Computed values

Compound, Symmetry, Method, Result, measured
PbZrO3, Amm2, PBE, cell volume per atom 15.1 Å³/atom, volume = 14.36 Å³/atom (diffraction)
IrCoGe, P6₃/mmc, PBE, density of states within about 0.2 eV of the Fermi energy 0.687 states/eV per atom, -